Calculated properties

SnGeO$_{2}$ (Cm) by MACE-MPA-0 (machine-learned potential) (remark: doubtful: it includes the strain energy of another functional's geometry) -> formation energy -1.2 eV/atom
Cr2AlNbSe6 (R3), +1.5% biaxial strain in the (0001) plane by HSE06 -> largest spin moment on one atom 3.056 μB
Ga2BC2 (I4/mmm) by RPBE -> volume 12 Å³/atom
BaZrSe3 (P63/mmc) by PW91 (remark: doubtful: it includes the strain energy of another functional's geometry) -> formation energy -1.7 eV/atom
Mg$_{3}$ZnO$_{4}$ (P4/mmm) by revPBE+U -> volume 10 Å³/atom
YAlN$_{2}$ (R3m) by PBE -> lattice constant a 3.411 Å, lattice constant c 17.17 Å, density 4.142 g/cm³, mean distance to the nearest neighbour 2.002 Å
H2NbBiO6 (R-3) by PBEsol -> formation energy -1.4 eV/atom
HfSi$_{2}$CGe$_{2}$ (P3m1) by PET-OMat-S (machine-learned potential) -> volume 17 Å³/atom
InAlO$_{3}$ (P6$_{3}$/mmc), +0.5% uniaxial deformation along [0001] by PBEsol -> mean transverse strain -0.152 %
CdZnS$_{2}$ (P$\bar{4}$m2), under 4.5 GPa by r²SCAN -> static dielectric constant 8
In$_{4}$Ga$_{2}$P$_{3}$As$_{3}$ (Cm) by SCAN -> mean electron effective mass 0.05 m_e
Pt$_{2}$Ni$_{2}$SiGe$_{3}$ (Pm), +3% biaxial (010) strain at constant perpendicular cell length by WC -> density of states within about 0.2 eV of the Fermi level 0.348 states/eV per atom
cubic BaTiO$_{3}$ (Pm$\bar{3}$m) by PBE -> volume 13 Å³/atom; vs experiment: volume 12.87 Å³/atom (diffraction)
Pb3Si5 (C222) by LDA -> density of states within about 0.2 eV of the Fermi level 0.414 states/eV per atom
face-centered cubic Ti by CHGNet 0.3.0 (machine-learned potential) -> bulk modulus 84 GPa; vs experiment: Ti (hcp, P63/mmc): bulk modulus 108 GPa
TiCoMoAl (F-43m), on the lattice of TiWMoAl by PBEsol -> net magnetic moment 0.7 μB/atom